A neutral interstitial C atom in BaAl2 (#227) (24-atom supercell) was studied in optB86b-vdW, where its density of states within about 0.4 eV of the Fermi energy equals 0.448 states/eV per atom.
MoReS2Se2 (#8) was studied in PET-OMat-S (machine-learned potential) (remark: doubtful: it includes the strain energy of another functional's geometry), where its ΔEf equals -0.49 eV atom⁻¹.
Within WC, the (0 1 0) facet of HfZr2CN2 (#71) (d_slab = 9.2 Å) is found to have a WF of 2.40 eV.
LuInGaAlO6 (Cm) was studied in PBE+D3, where its ΔEf equals -2.41 eV atom⁻¹.
Within DFT (PBE), the (110) surface of fluorite CdF2 (Fm-3m) (3.9 Å film) is found to have a surface formation energy of 0.41 J m⁻².
MgZn2-type BaMg2 was studied in PET-MAD-S 1.6 (machine-learned potential), where its ΔEf equals -0.13 eV atom⁻¹. Measurements on BaMg2 (P63/mmc) find a formation enthalpy of -6.4 kJ/mol (Laves phase).
Within B3LYP, HfZrO4 (P21/c) is found to have a theoretical E_gap of 5.70 eV.
The (11-20) facet of MgCdTe2 (#156) (d_slab = 4.5 Å) was studied in DFT (PBE) (remark: doubtful: it includes the strain energy of another functional's geometry), where its surface formation energy equals 0.23 J m⁻².
Within DFT (PBEsol), a neutral C-site vacancy in Sc4C3N (#221) (32-atom cell, μi = μi(pure element)) (remark: doubtful) is found to have a formation energy E_f of -1.68 eV.
Within HSE06@PBE, the (100) surface of β-Ga2O3 (C2/m) (5.9 Å film) is found to have a theoretical E_gap of 4.15 eV. In experiments on bulk Ga2O3 (β, C2/m), the optical gap is 4.7 eV (single crystal, (100) face, UV transmission).
A (001)-oriented slab of nickel monosilicide (NiSi) (roughly 8 Å in thickness, outermost Si sites occupied by Al) was studied in WC (remark: doubtful), where its density of states within about 0.2 eV of the Fermi energy equals 0.376 states/eV per atom.
Within HSE06@PBE, a nanosheet of Sn4S5Se3 (#6) (1 layer thick) is found to have a theoretical E_gap of 1.70 eV. In the lab, bulk SnS1.25Se0.75 (alloy, P-3m1) shows an optical gap of 1.71 eV (300 K, piezoreflectance).
Within BLYP, cubic Laves phase ZrW2 is found to have a density of states within about 0.4 eV of the Fermi energy of 0.507 states/eV per atom.
Within DFT (LDA), Ti incorporated on the Bi sublattice in Li2NbBiO6 (#146) (substitution level 1/4) is found to have a highest spin moment of any atom of 0.079 μ_B.
Ga substituting for Sn in a sheet of HfSnMoS6 (1 in 4) was studied in DFT (r2SCAN) (remark: doubtful), where its ionization energy equals 5.82 eV.
CdCoC2O6 (#148) was studied in PET-OMat-S (machine-learned potential), where its polycrystalline transverse sound velocity equals 3.058 km s⁻¹ and its Debye temperature ΘD from the average sound velocity equals 461.1 K.
Within DFT (PBEsol), the (1 1 1) facet of Fe3Ge (#221) (d_slab = 6.2 Å) (remark: doubtful) is found to have a density of states within about 0.2 eV of the Fermi energy of 0.669 states/eV per atom and a degree of spin polarisation around EF of -18.85 %.
rutile titanium dioxide (#136) was studied in optB86b-vdW (remark: doubtful: it includes the strain energy of another functional's geometry), where its ΔEf equals -3.28 eV atom⁻¹. Experimentally, TiO2 (P42/mnm) has a formation enthalpy of -943.9 kJ/mol (298 K, CODATA review of thermochemical data).
Al incorporated on the Ge sublattice in A15 niobium-germanium (#223) (substitution level 1/8) was studied in DFT (r2SCAN), where its lattice parameter along the a axis equals 5.148 angstrom, its mean distance between the dopant and its 12 nearest neighbours equals 2.896 angstrom and its relative variation of the volume per atom equals 0.245 %.
Within rVV10, a nanosheet of InAl2P3 (#156) (1 layer thick) (remark: doubtful) is found to have a density of states within about 0.2 eV of the Fermi energy of 0.351 states/eV per atom.
A neutral C-site vacancy (next to 6 Hf) in Hf3TiC4 (#166) (32-atom supercell) was studied in DFT (PBE), where its density of states within about 0.4 eV of the Fermi energy equals 0.179 states/eV per atom.
Within DFT (PBEsol), the (0 1 0) facet of GeSi2C2Sn (#8) (d_slab = 6.9 Å) is found to have an electron affinity of 4.58 eV.
Na2CdSiO4 (#20) was studied in DFT (r2SCAN), where its lattice parameter along the a axis equals 7.811 angstrom, its b equals 8.185 angstrom and its lattice parameter c equals 7.054 angstrom.
Ga substituting for Zn (site 2 of 5) in Cd2Zn5STe6 (R3m) (20% Ga) was studied in DFT (PBE), where its lattice parameter along the a axis equals 4.439 angstrom, its lattice parameter c equals 75.04 angstrom, its mean distance between the dopant and its 4 nearest neighbours equals 2.647 angstrom and its relative variation of the volume per atom equals 1.813 %.
P incorporated on the O sublattice (site 1 of 4) in Sr3Ti2SnO9 (#123) (substitution level 1/18) was studied in DFT (PBE) (remark: doubtful: the moment doesn't fit the electron count, so bands are partly filled on this k-mesh), where its net spin magnetic moment per cell equals 0.882 μ_B and its highest spin moment of any atom equals 0.342 μ_B.
Within PET-OMat-S (machine-learned potential), CsK2TeH (#123) (remark: doubtful: the cell and its end members may not have kept one structure) is found to have an alloy formation enthalpy from the Pm-3m parent compounds K3TeH and Cs3TeH of 33.60 meV per atom.
Within DFT (r2SCAN), Ta incorporated on the vanadium sublattice in ZrVC2 (#166) (substitution level 1/7) is found to have a ΔE_sub of -0.73 eV.
A neutral C-site vacancy in silicon carbide (SiC) (#139) (32-atom supercell at +2% equibiaxial strain parallel to (001), Si-rich growth conditions) was studied in DFT (PBE) (remark: doubtful: it includes the strain energy of another functional's geometry), where its formation energy E_f equals 1.26 eV.
BaCuF4 (#36) was studied in DFT (PBEsol) (remark: doubtful), where its net magnetization equals 0.17 μ_B/atom.
Within DFT (r2SCAN), a neutral Ti-site vacancy (site 2 of 2) in ZrTi3Si8 (#38) (36-atom supercell) is found to have a mean outward relaxation of the nearest neighbours around the defect of -0.089 angstrom and a largest displacement magnitude among host-lattice atoms of 0.152 angstrom.
Within PBE0@PBE, BC8 carbon is found to have a theoretical lowest direct band-gap energy E_dir of 4.310 eV. In experiments on C (diamond, Fd-3m), the smallest direct gap is 7.3 eV.
Within revPBE, CaCu2Pt3 (#65) is found to have a density of states within about 0.4 eV of the Fermi energy of 0.603 states/eV per atom and an alloy formation enthalpy from the P6/mmm parent compounds CaCu5 and CaPt5 of -91.85 meV per atom.